DFT results

Compound & Space group & Method & V/N [Å³ per atom] & experiment \\
\hline
CaGa$_2$O$_4$ & Pnma & DFT (PBEsol) & 12.3 & CaGa2O4 (P21/c): volume 13.29 Å³/atom (diffraction) \\
trigonal SrCdO2 & #156 & DFT (r2SCAN) & 16.9 & - \\